Computed values

In the lab, CdS (P63mc) shows a Debye temperature of 215 K (from elastic constants, low-temperature limit, T = 0). With PBE0, we obtain for zinc-blende CdS a Debye temperature (ΘD) of 227 K. With r2SCAN+D4, we obtain for cubic perovskite TlMnCl3 a stiffness matrix element C33 of 71.0 GPa, a stiffness matrix element C44 of 18.9 GPa and a stiffness matrix element C66 of 18.9 GPa. With r2SCANh, we obtain for Bi12TiO20 (I23) a theoretical Eg (direct) of 3.98 eV. Calculations on Y5Sn3 (P6_3/mcm) with optB86b-vdW yield a total magnetic moment per atom of 0.0 μ_B/atom. With r2SCANh, we obtain for Cu4O3 (I4_1/amd) a heat of formation of -0.7 eV/atom. Calculations on Heusler Rh2MnSn with BEEF-vdW, with its ensemble's spread yield a heat of formation of -0.5 eV/atom. Measurements on Ca4Al6WO16 (I-43m) find a = 9.29 Å (diffraction). Calculations on aluminate sodalite Ca4Al6WO16 (I-43m) with vdW-DF3-opt2 yield a cell parameter a of 9.381 Å. With PBE0, we obtain for B2 ZrCo (Pm-3m) a m_spin(Zr) of 0.38 Bohr magnetons and a m_spin(Co) of 1.81 Bohr magnetons. When ThRh3 (Pm-3m) is measured, the formation enthalpy is -321.7 kJ/mol (cubic, 298 K). Calculations on ThRh3 (Pm-3m) with r2SCAN+rVV10 yield a heat of formation of -0.7 eV/atom. In experiments on W18O49 (P2/m), the volume is 13.16 Å³/atom (diffraction). With B3LYP, we obtain for monoclinic W18O49 a volume of 13 A^3/atom. Calculations on monoclinic CuF2 (P21/c) with vdW-DF-cx (remark: in its own antiferromagnetic order) yield a total magnetic moment per atom of 0.0 μ_B/atom. In experiments on VIr (Cmmm), the volume is 13.67 Å³/atom (diffraction). Calculations on alpha-VIr with OFR2 yield a volume of 13 A^3/atom. Calculations on RbPSe6 (Pca2_1) with hybrid DFT (HSE06) yield a theoretical energy band gap of 2.8 eV. Experimentally, CrSb2 (Pnnm) has a = 6.02 Å (γ oP6, on the paper's own axes). Calculations on CrSb2 (Pnnm) with DFT (r2SCAN) yield a cell parameter a of 6.085 Å, a b-axis length of 6.952 Å and a c lattice constant of 3.323 Å. Experiment gives ZrSeS (alloy, P-3m1) a band gap of 1.32 eV (optical absorption). With G0W0 from HSE06, we obtain for ZrSeS (P3m1) (structure from r2SCAN with the rVV10 vdW correction) a theoretical energy band gap of 1.7 eV. With DD-RSH-CAM with spin-orbit coupling, we obtain for Cs2CuNbSe4 (Fddd) (on the r2SCAN+rVV10 structure) a theoretical energy band gap of 3.4 eV. Calculations on chalcopyrite ZnGeP2 (I-42d) with revPBE+D3 yield a stiffness matrix element C33 of 131 GPa, a stiffness matrix element C44 of 67.4 GPa and a stiffness matrix element C66 of 66.5 GPa. As measured, CsGdCdSe3 (Cmcm) has a volume of 31.48 Å³/atom (153 K, diffraction). With r2SCANh, we obtain for CsGdCdSe3 (Cmcm) a volume of 33 A^3/atom. In the lab, HfN (Fm-3m) shows a C44 of 150 GPa (rock salt). With DFT (PBEsol), we obtain for rock-salt HfN a stiffness matrix element C33 of 633 GPa, a stiffness matrix element C44 of 121 GPa and a stiffness matrix element C66 of 121 GPa. Calculations on inverse spinel CoGa2O4 (Imma) with HSE06+D3 yield an electronic contribution to the dielectric constant of 3.87. As measured, NiSe2 (Pa-3) has a formation enthalpy of -115.5 kJ/mol (298.15 K, direct reaction calorimetry). With OFR2, we obtain for pyrite-type NiSe2 (Pa-3) a heat of formation of -0.3 eV/atom. With DFT (r2SCAN), we obtain for FeB-type ZrSi an E_coh of 6.16 eV/atom. As measured, NbIr (P4/mmm) has a Young's modulus of 268 GPa (L1_0). With B3LYP, we obtain for NbIr (P4/mmm) an aggregate shear modulus of 97.3 GPa, an isotropic Young's modulus of 260 GPa, an effective isotropic Poisson ratio of 0.334, a stiffness matrix element C11 of 423 GPa, a stiffness matrix element C12 of 167 GPa and a stiffness matrix element C13 of 176 GPa. With vdW-DF-cx, we obtain for BaV6O11 (P6_3/mmc) a m_spin(V) of 1.13 Bohr magnetons.